Computed values

Q: What does DFT (r2SCAN) give for Fe3Rh3Pd2 in R-3m?
A: The largest atomic moment is 3.48 μB and the size of the spin polarisation at Fermi level is 74 %.

Q: What does DFT (r2SCAN) give for Th$_{2}$Fe$_{2}$In in Immm, No. 71?
A: The formation energy is -0.05 eV per atom.

Task: estimate the r2SCAN+U result for CsMnIO$_{6}$ in P2$_{1}$/m, No. 11.
Answer: formation energy -1.13 eV per atom

Task: estimate the DFT (r2SCAN) result for In$_{7}$Ge$_{3}$ in I4/mmm, No. 139.
Answer: formation energy 0.15 eV per atom

Task: estimate the the RPA on formation and cohesion (on r2SCAN's orbitals) result for PBrCl$_{4}$ in P4/nmm, No. 129.
Answer: formation energy by the RPA -0.59 eV per atom and cohesive energy by the RPA 2.12 eV per atom

Q: What does r2SCAN, of the electrons alone, at long wavelengths give for Ag$_{2}$HgZnF$_{4}$ in I$\bar{4}$2m, No. 121?
A: The refractive index is 2.030 and the birefringence is 0.081.

Q: What does r2SCAN+rVV10 give for NaAsSe$_{2}$ in Pc, No. 7?
A: The theoretical least direct gap is 0.98 eV.
In the lab, NaAsSe2 (gamma, monoclinic Pc) shows a band gap of 1.87 eV (powder, 300 K, diffuse reflectance).

Q: What does hybrid DFT (HSE06) give for GaSbSe in Pm, No. 6?
A: The theoretical least direct gap is 1.37 eV.

Q: What does r2SCAN+rVV10 give for Cu$_{4}$CrSe$_{5}$ in P4/mmm, No. 123?
A: The net magnetic moment is 0.00 μB per atom.

Q: What does DFT (r2SCAN) give for ZrCo$_{3}$Ge$_{3}$ in P2$_{1}$/m, No. 11 (remark: the magnetic order is undecided)?
A: The net magnetic moment is 0.00 μB per atom.

Task: estimate the G0W0 with the Bethe-Salpeter equation (from r2SCAN) result for Na$_{2}$ZrTeO$_{6}$ in P2$_{1}$/c, No. 14.
Answer: energy of the lowest direct exciton by G0W0 and the Bethe-Salpeter equation 4.98 eV

Q: What does DFT (r2SCAN) give for CaMgNb$_{2}$O$_{6}$ in P4$_{2}$/nmc, No. 137?
A: The formation energy is -2.90 eV per atom.